## WAl5ScO12 [P1, triclinic]
SevenNet-l3i5 (machine-learned potential) results
bulk modulus: 178 GPa

## ordered Sn0.5Si0.5O2 [Pmn2_1, orthorhombic]
rigid-ion Morse (force field) results
atomic volume: 10.1 Å^3/atom

## AgCrSSe [R3m], +1.5% uniaxial strain along [0001], other dimensions held
PBEsol results
largest atomic spin magnetic moment: 2.720 μB
E_strain: 1.865 meV per atom
uniaxial stress (+ tensile, − compressive): 2.363 GPa

## InAl2GaO6 [Cm, monoclinic], (001)-plane biaxial strain: +1%
MACE-MPA-0 (machine-learned potential) results
atomic volume: 11.1 Å^3/atom

## ReSnS2Se2 [P3m1, trigonal]
r²SCAN+D3(BJ) results
density of states within about 0.4 eV of the Fermi energy: 0.376 states/eV per atom

## δ-titanium hydride [Fm-3m, cubic], under uniaxial strain of +1.2% in the [111] direction
SCAN results
atomic volume: 7.0 Å^3/atom
experiment: unstrained TiH2 (Fm-3m): volume = 7.42 Å³/atom (diffraction)

## W3NbS8 [P-6m2, hexagonal]
PBE results
remark: doubtful
density of states within about 0.4 eV of the Fermi energy: 0.186 states/eV per atom

## ordered Cd0.5Zn0.5S [P3m1, trigonal]
PBE results
atomic volume: 23.0 Å^3/atom

## PbSnSe2, 2D sheet
PBE results
heat of formation: -0.43 eV atom⁻¹

## Pb2GaY2As [Amm2, orthorhombic]
PET-MAD-S 1.6 (machine-learned potential) results
heat of formation: -0.65 eV atom⁻¹

## SiO2 [C2]
revPBE results
remark: doubtful
hole eff. mass (directional harmonic avg.): 4.578 mₑ

## Zn2MgO3 [C2/m, monoclinic], under uniaxial strain of +0.8% in the [100] direction
mBJ results
computed band gap: 3.61 eV
experiment: Zn2MgO3 (alloy, P63mc): band gap = 3.99 eV (film, optical transmission)

## B3PAs2 [Imm2, orthorhombic], (100)-plane biaxial strain: +0.8%
HSE06@PBE results
computed minimum vertical band gap: 2.597 eV

## MoTe2, sheet, -3% biaxial strain in its plane
PBEsol results
density of states within about 0.2 eV of the Fermi energy: 0.302 states/eV per atom
E_strain: 28.27 meV per atom
average in-plane stress (tensile positive): -4.272 N/m

## B4N3Sb [Pmm2]
PBE+D3(BJ) results
theoretical density: 3.220 g/cm³
average nearest-neighbor distance ⟨dNN⟩: 1.490 Å
lattice parameter a: 2.659 Å
b lattice parameter: 6.537 Å
c: 6.141 Å
mean Sb-site bond distance (CN = 3): 2.247 Å

## cinnabar mercury telluride [P3_121, trigonal]
LDA results
remark: without LO-TO splitting
top zone-centre optical mode: 171 1/cm
experiment: HgTe (zinc blende, F-43m): highest zone-centre phonon = 116 cm⁻¹ (film, 1.5 K, resonant Raman scattering)

## MoVTaO8 [Cm, monoclinic], under uniaxial strain of +2% in the [001] direction
r²SCAN results
computed band gap: 1.41 eV

## TaTiGe2 [P4/mmm, tetragonal]
PBEsol results
density of states within about 0.2 eV of the Fermi energy: 0.819 states/eV per atom
mean magnitude of the group velocity on the Fermi surface: 3.928 10⁵ m/s

## TlLaTa2O7 [P4/mmm]
SevenNet-l3i5 (machine-learned potential) results
remark: without LO-TO splitting
top zone-centre optical mode: 869 1/cm

## strontium lanthanum gallate [I4mm, tetragonal]
PBE results
atomic volume: 13.8 Å^3/atom

## zinc-blende indium arsenide [F-43m, cubic], (110)-plane biaxial strain: +2%
SevenNet-l3i5 (machine-learned potential) results
atomic volume: 30.4 Å^3/atom
experiment: unstrained InAs (F-43m): volume = 27.79 Å³/atom (diffraction)

## SnCsClI2 [Pmmm, orthorhombic]
PBE+D3(BJ) results
heat of formation: -1.48 eV atom⁻¹

## ordered Si0.5Ge2.5Sb4 [Pm, monoclinic]
r²SCAN results
theoretical density: 4.814 g/cm³
average nearest-neighbor distance ⟨dNN⟩: 2.679 Å
lattice parameter a: 11.04 Å
b lattice parameter: 4.406 Å
c: 11.13 Å
angle β between the conventional lattice vectors a and c: 119.6 degrees

## MgI2O6 [P3, trigonal], (0001)-plane biaxial strain: -0.8%
HSE06@PBE results
computed minimum vertical band gap: 4.785 eV

## YV3O6 [R3]
RPBE results
magnetic moment: 0.60 μ_B/atom

## indium oxychloride, 2D sheet
PBEsol results
average nearest-neighbor distance ⟨dNN⟩: 2.272 Å
thickness between the outermost atoms: 5.603 Å
lattice parameter a: 3.522 Å
b lattice parameter: 4.106 Å
mean In-site bond distance (CN = 4): 2.187 Å

## Hg3S2Te [P3m1]
Stillinger-Weber (force field) results
remark: without LO-TO splitting
top zone-centre optical mode: 338 1/cm

## PtCo10Fe3 [P3m1, trigonal]
SevenNet-l3i5 (machine-learned potential) results
elastic stiffness coefficient c44: 103.3 GPa

## SnZrSrBaO6 [P4_2/mmc, tetragonal]
rigid-ion Morse (force field) results
polycrystalline transverse sound velocity: 3.880 km s⁻¹
Debye temperature (elastic): 530.9 K

## Ni2BiSb [P-6m2]
PBEsol results
heat of formation: -0.18 eV atom⁻¹

## ZnCdGa4Se8 [C2], on the lattice of ZnCdAl4Se8
r²SCAN results
conduction-band effective mass: 0.17 mₑ

## CoCl2, sheet, +1.5% uniaxial strain along a shortest lattice vector
PW91 results
computed band gap: 0.22 eV